Computed values

SnGe5Se12 (C2), +1% uniaxial strain along [100] / WC / calculated smallest direct gap: 1.550 eV
hexagonal CsCdCO3H (P-6m2, #187) / r²SCAN+D3(BJ) / calculated smallest direct gap: 1.210 eV
orthorhombic Ga4Al3Sb4As3 (Imm2, #44) / HSEsol+SOC / calculated smallest direct gap: 0.909 eV
tetragonal NaInGa4Se8 (P-42m, #111) / hybrid DFT (HSE06) / calculated smallest direct gap: 1.863 eV
rhombohedral LaGaB2O6 (R-3, #148), on the lattice of YGaB2O6 / hybrid DFT (HSE06) / calculated smallest direct gap: 7.352 eV
tetragonal Sr2MoO5 (I4mm, #107) / DD-r²SCANH / calculated smallest direct gap: 6.298 eV
tetragonal GaAl4Sb2As3 (I-4m2, #119) / hybrid DFT (HSE06) / calculated smallest direct gap: 1.408 eV / Hill shear modulus: 39.67 GPa / polycrystalline Young's modulus (Hill): 99.12 GPa / elastic stiffness c11: 126.4 GPa / elastic stiffness c12: 24.41 GPa / elastic stiffness c13: 47.66 GPa
Ba3Ga2O6 (I4/mmm), at 20 GPa / WC / calculated smallest direct gap: 1.826 eV
4H-SnS2 (P63mc, #186), at 2 GPa / DD-RSH-CAM / calculated smallest direct gap: 2.472 eV / median optical transition energy: 6.585 eV [measured: SnS2 (CdI2 type (C6), P-3m1) at ambient pressure: smallest direct gap 2.88 eV (direct transition, optical absorption)]
rhombohedral LiScPb2O6 (R3, #146), on the lattice of LiTiPb2O6 / DFT (LDA) / calculated smallest direct gap: 1.244 eV
monoclinic C2H5F6N2Sb (P21/c, #14) / PBE0 / calculated smallest direct gap: 7.706 eV
Cu2ZnTiSe4 (I-42m) / hybrid DFT (HSE06) / calculated smallest direct gap: 1.603 eV
trigonal HfPtS3Te (P3m1, #156) / HSE12s / calculated smallest direct gap: 1.561 eV / median optical transition energy: 3.674 eV
Co8P8Te5Se3 (P1), -2% biaxial strain in the (001) plane / hybrid DFT (HSE06) / calculated smallest direct gap: 1.354 eV / hole effective mass m_h* harmonically averaged over directions: 0.372 m_e
monoclinic BaNa2GeSSe3 (Cm, #8), +2% biaxial strain in the (001) plane, other dimensions held / DFT (r2SCAN) / calculated smallest direct gap: 2.117 eV
Bi3SbSe2Te4 (Pm), +2% biaxial strain in the (010) plane / rev-vdW-DF2 (remark: doubtful: the gap is so narrow that the bands may be crossed or inverted) / calculated smallest direct gap: 0.141 eV
cubic Ca6NAsBi2 (Fm-3m, #225) / DFT-PBEsol / calculated smallest direct gap: 0.378 eV
monoclinic C2H12F6N6Ti (C2/m, #12), at 2 GPa / GLLB-SC / calculated smallest direct gap: 4.171 eV
rhombohedral Mg2LaTaO6 (R-3, #148), at 7.5 GPa / hybrid DFT (HSE06) / calculated smallest direct gap: 6.003 eV / median optical transition energy: 10.55 eV
Ta2TiO6 (Cm) / hybrid DFT (HSE06) / calculated smallest direct gap: 1.030 eV
monoclinic HfTiS3Se (Cm, #8), +3.6% shear strain between [001] and [010] / HSE06+D3 / calculated smallest direct gap: 0.887 eV / E_strained − E_unstrained: 5.116 meV/atom / shear stress σ_s: 2.082 GPa
orthorhombic La4HF3Cl8 (Imm2, #44), at 0.5 GPa / HSE12 / calculated smallest direct gap: 5.939 eV
orthorhombic Ag2HgGeS4 (Pmn21, #31), on the lattice of Ag2HgGeSe4 / mBEEF / calculated smallest direct gap: 0.550 eV
cinnabar (HgS) (P3221) / rMS-RPBEl / calculated smallest direct gap: 1.982 eV [measured: band gap 2.27 eV (roughly, an optical gap, at an unstated temperature)]